hcp palladium (P63/mmc), +2% isotropic strain within the (10-10) plane; GFN1-xTB (tight binding); volume 16.1 Å³ per atom; vs experimental value: unstrained Pd (Fm-3m): volume = 14.71 Å³/atom (diffraction)
MgCdSn2O6 (R3); PBE; volume 12.6 Å³ per atom
rock-salt CaO (Fm-3m); MACE-MPA-0+D3(BJ) (machine-learned potential); volume 13.7 Å³ per atom; vs experimental value: volume = 13.97 Å³/atom (293 K, diffraction)
Ti2VTa2C5 (R-3m), +3% biaxial strain in the (0001) plane; PET-OMAD-S (machine-learned potential); volume 10.5 Å³ per atom
hexagonal nickel(II) selenide (P63/mmc); LAK; volume 16.1 Å³ per atom; vs experimental value: volume = 15.51 Å³/atom (diffraction)
rutile germanium oxide, external pressure of 3 GPa; r2SCAN; volume 9.2 Å³ per atom; vs experimental value: GeO2 (P42/mnm) at ambient pressure: volume = 9.23 Å³/atom (diffraction)
cubic perovskite BaNbO3 (Pm-3m); LDA; volume 13.3 Å³ per atom; vs experimental value: volume = 13.18 Å³/atom (diffraction)
cubic ruthenium diselenide; LDA; volume 16.9 Å³ per atom; vs experimental value: volume = 17.42 Å³/atom (diffraction)
wurtzite ZnS (P63mc), -1.5% uniaxial strain along [1-100]; PBE; volume 20.1 Å³ per atom; vs experimental value: unstrained ZnS (P63mc): volume = 19.81 Å³/atom (diffraction)
ZnC2S4 (P21/c), -1% uniaxial strain along [001]; rev-vdW-DF2; volume 18.4 Å³ per atom
CdMgSSe (P3m1), +1.5% isotropic strain within the (0001) plane; PET-MAD-S 1.6 (machine-learned potential); volume 26.2 Å³ per atom
LuCoGe (Pnma); PBE; volume 16.7 Å³ per atom
CaSc2Si2O8 (P-3c1), -0.8% biaxial strain in the (0001) plane; PBE; volume 14.7 Å³ per atom
ordered Ta0.25Nb0.75N (P-6m2), uniaxial strain ∥ [11-20]: -1.6%; PBE; volume 10.6 Å³ per atom
ordered Ge0.75Si0.25 (P-6m2), uniaxial strain ∥ [0001]: +1.5%; GFN1-xTB (tight binding); volume 23.9 Å³ per atom
W2MoSe9 (Cmmm); r2SCAN; volume 32.2 Å³ per atom
beryllium (P63/mmc), -0.8% isotropic strain within the (0001) plane; PET-MAD-S 1.6 (machine-learned potential); volume 7.8 Å³ per atom; vs experimental value: unstrained Be (P63/mmc): volume = 8.11 Å³/atom (diffraction)
YNbO4 (Cmmm), at 3 GPa; LDA; volume 12.6 Å³ per atom; vs experimental value: YNbO4 (C2/c) at ambient pressure: volume = 12.36 Å³/atom (diffraction)
cubic AlBiO3; PBEsol; volume 10.6 Å³ per atom
CdI2-type hafnium(IV) selenide; PBE+rVV10L; volume 25.4 Å³ per atom
Hf2ZrMoO8 (Amm2); PET-OMat-S (machine-learned potential); volume 11.0 Å³ per atom
B2Al2N3P (Pm); PBEsol; volume 9.7 Å³ per atom
AgCu2Al3 (Fmm2), -0.8% biaxial strain in the (001) plane; EAM (force field); volume 15.7 Å³ per atom
nickel monoxide (P63/mmc); PBEsol; volume 10.0 Å³ per atom; vs experimental value: NiO (Fm-3m): volume = 9.12 Å³/atom (diffraction)
copper disulphide (P63/mmc); PBE+D3(BJ); volume 17.3 Å³ per atom; vs experimental value: CuS2 (P21): volume = 15.46 Å³/atom (293 K, diffraction)
zinc-blende gallium(III) antimonide (F-43m); revPBE; volume 30.7 Å³ per atom
α-elemental tin; MACE-MPA-0 (machine-learned potential); volume 35.8 Å³ per atom; vs experimental value: volume = 34.19 Å³/atom (diffraction)
potassium hexachlorotantalate(IV) (Fm-3m); PET-OMat-S (machine-learned potential); volume 28.8 Å³ per atom; vs experimental value: volume = 27.72 Å³/atom (293 K, diffraction)
lithium bismuthate (R-3); PBEsol; volume 12.5 Å³ per atom
hexagonal copper monoselenide, uniaxial strain ∥ [0001]: -1%; PET-OMAD-S (machine-learned potential); volume 19.2 Å³ per atom; vs experimental value: unstrained CuSe (P63/mmc): volume = 19.31 Å³/atom (diffraction)
AgNi2Sb (R-3m), at 4.5 GPa; PBEsol; volume 14.2 Å³ per atom
BeSnCTe (I212121), external pressure of 3 GPa; PBEsol; volume 18.4 Å³ per atom